Computed values

compound, space group, system, theory, remark, result, experiment
NiSi, Pmmn, -, BEEF-vdW, without LO-TO splitting, highest zone-center phonon 402 cm⁻¹, "NiSi (Pnma): highest zone-centre phonon = 398 cm⁻¹ (film, Raman scattering at room temperature)"
CuGa₃P₂Te₂, P4̄m2, -, WC, -, lowest optical phonon at the zone centre (negative if imaginary) 33.33 cm⁻¹, -
AgAlSe₂, R3̄m, -, rMS-RPBEl, -, formation energy -0.45 eV per atom, -
La₃YO, Pm3̄m, at 1.5 GPa, DFT (PBEsol), -, volume 25.8 Å³ per atom, -
ordered Mo₀.₂₅W₀.₇₅O₃, P4, -, MACE-MPA-0 (machine-learned potential), -, highest zone-centre vibration of the computed cell 1022 cm⁻¹, -
Mg2Cu3Bi, R-3m, -, MACE-MPA-0 (machine-learned potential), -, volume 18.8 Å³ per atom, -
Na₂AuCoO₄, Cm, -, DFT (PBEsol), doubtful: it relaxed to a cell whose proportions differ from the given one's by over 8%, volume 14.0 Å³ per atom, -
Y₂AgAuTe, P6̄m2, at 3 GPa, TM, -, density of states within about 0.2 eV of the Fermi level 1.022 states/eV per atom, -
In2GaAlP2As2, Cm, -, HSE06 hybrid DFT, -, calculated band gap 1.38 eV, -
K₂H₆GeO₆, R3̄, -, r2SCAN meta-GGA, -, static dielectric constant 6.2, -
Mg₄IrCu, I422, at 10 GPa, HSE06 hybrid DFT, -, volume 16.2 Å³ per atom, -
ScPdCuGe₂, I4̄m2, -, DFT (PBEsol), -, density of states within about 0.2 eV of the Fermi level 0.360 states/eV per atom; shear modulus (Hill average) 39.72 GPa; Young's modulus (Hill average) 107.7 GPa; elastic constant C11 152.3 GPa; elastic constant C12 97.00 GPa; elastic constant C13 108.5 GPa, -
HfFeCoGa, F4̄3m, -, PET-OMat-S (machine-learned potential), -, lowest optical phonon at the zone centre (negative if imaginary) 184.7 cm⁻¹, -
wurtzite BP, P63mc, +0.8% uniaxial strain along [0001], DFT (PBEsol), without LO-TO splitting, highest zone-center phonon 805 cm⁻¹, "unstrained BP (zinc blende, F-43m): highest zone-centre phonon = 794 cm⁻¹ (300 K, Raman scattering)"
Si5Sn, P3m1, -, LAK, -, volume 22.9 Å³ per atom, -
TaNb₅, Cmmm, -, DFT-LDA, -, density of states within about 0.2 eV of the Fermi level 1.424 states/eV per atom, -
Al4AsSb3, P-4m2, -1% uniaxial strain along [100], DFT (PBEsol), -, lowest optical phonon at the zone centre (negative if imaginary) 54.29 cm⁻¹; mean lattice thermal conductivity at 300 K 26.20 W/(m K); lattice thermal conductivity across the c axis at 300 K 27.97 W/(m K); lattice thermal conductivity along the c axis at 300 K 22.67 W/(m K); mean lattice thermal conductivity at 300 K with a single isotope of each element 26.61 W/(m K), -
Zn2SiO4, I-42m, +0.5% uniaxial strain along [001], mBEEF, -, "energy relative to the unstrained cell 0.007 meV/atom; uniaxial stress, positive in tension 0.218 GPa", -
Ti₂W₃, R3̄m, +2% biaxial strain in the (0001) plane, r2SCAN meta-GGA, -, "density of states within about 0.2 eV of the Fermi level 1.121 states/eV per atom; energy relative to the unstrained cell 11.92 meV/atom; mean in-plane stress, positive in tension 5.724 GPa", -
Hg₃As₂BrCl, P1, -, DFT-LDA, -, formation energy -0.33 eV per atom, -
CsInZrF₆, C2, -, SCAN0, -, calculated smallest direct gap 5.969 eV, -
TaV₂MoO₆, R3, at 5 GPa, PBEsol+SOC, doubtful, magnetic moment 0.30 μB per atom, -
RbTaF3, Pm-3m, -2.25% biaxial strain in the (001) plane, HSE06 hybrid DFT, doubtful, energy relative to the unstrained cell 2.449 meV/atom, -
Cu2MgSiS3Te, Cm, -, r2SCAN meta-GGA, -, electron effective mass 0.31 electron masses, -